crystal & symmetry & case & method & remark & result & observed \\
\hline
Li₂AgAu & Fm3̄m & - & PBE & - & density of electronic states g(E) within roughly 0.2 eV on either side of the Fermi level 0.265 states/eV per atom; average Fermi velocity 9.672 10⁵ m/s; Hill shear modulus 15.15 GPa; Hill Young's modulus E_H 41.33 GPa; single-crystal elastic constant C11 55.45 GPa; single-crystal elastic constant C12 48.00 GPa & - \\
ordered In₀.₅Ga₀.₅N & P3m1 & - & HSEsol & - & calculated direct band gap 1.276 eV & In0.5Ga0.5N (alloy, wurtzite, P63mc): band gap 1.75 eV (film, 295 K, optical absorption) \\
MnAs₂O₆ & P3̄1m & -2.4% uniaxial strain along [11-20], other dimensions held & PBE & doubtful & calculated electronic band gap 0.57 eV & - \\
cubic perovskite lanthanum cobalt oxide & - & - & r2SCAN & doubtful & highest spin magnetic moment among all atomic sites 1.548 μB & - \\
Mn₂GaAl₂Ge & P4mm & - & PBEsol & - & density of electronic states g(E) within roughly 0.2 eV on either side of the Fermi level 0.322 states/eV per atom; DOS spin polarization near E_F -5.80 %; highest spin magnetic moment among all atomic sites 2.031 μB & - \\
Li₂CoCl₄ & Cmmm & - & PBEsol+U & - & net magnetization 0.43 μ_B/atom & saturation moment per atom 0.34 μB (powder, in a saturating field, 2.5 K, SQUID magnetisation at 70 kOe) \\
TaRu₃ & Pm3̄m & - & r2SCAN & - & bulk modulus B_0 301 GPa & - \\
CsCl-type ZnAg & - & - & r2SCAN & - & single-crystal elastic constant C44 63.96 GPa; Hill-averaged Poisson ratio 0.380 & C44 54.8 GPa (ultrasonic pulse-echo data of Matsuo 1980) \\
Y₂ScGaN₄ & R3̄m & - & PBE & without LO-TO splitting & highest phonon wavenumber at q = 0 (without LO–TO splitting) 589 cm⁻¹ & - \\
filled skutterudite LaFe₄P₁₂ & - & +1.5% biaxial strain in the (001) plane & LDA & - & calculated electronic band gap 0.00 eV & unstrained LaFe4P12 (Im-3): band gap 0 eV (a metal, no gap) \\
Sn₃GeSi₂N₈ & Pm & -1.5% biaxial strain in the (001) plane & PBEsol & - & length of lattice vector a 8.048 Å; lattice constant b 3.126 Å; c lattice constant 8.316 Å; density ρ 5.329 g/cc; average nearest-neighbor distance 1.830 Å; shortest center-to-vertex distance in the Sn coordination polyhedron 1.980 Å & - \\
ordered In₀.₅Ga₀.₅As & P3m1 & -1% biaxial strain in the (10-10) plane & PBE & - & c lattice constant 6.877 Å; density ρ 5.271 g/cc; average nearest-neighbor distance 2.528 Å; shortest center-to-vertex distance in the In coordination polyhedron 2.615 Å; distance from indium to the furthest atom in its first coordination sphere 2.661 Å; perpendicular strain ε_⊥ along the (101̄0) normal 0.711 % & - \\
monoclinic barium bismuthate & C2/m & +1.2% biaxial strain in the (010) plane & PBE & - & calculated direct band gap 0.975 eV & - \\
NbCrN₂ & P3m1 & - & PET-OMat-S (machine-learned potential) & - & bulk modulus B_0 196 GPa & - \\
ordered Si₀.₅Ge₀.₅ & P3̄m1 & - & PBEsol & - & single-crystal elastic constant C44 43.18 GPa & - \\
MgPbO₃ & R3c & - & r²SCAN+rVV10 & without LO-TO splitting & highest phonon wavenumber at q = 0 (without LO–TO splitting) 592 cm⁻¹ & - \\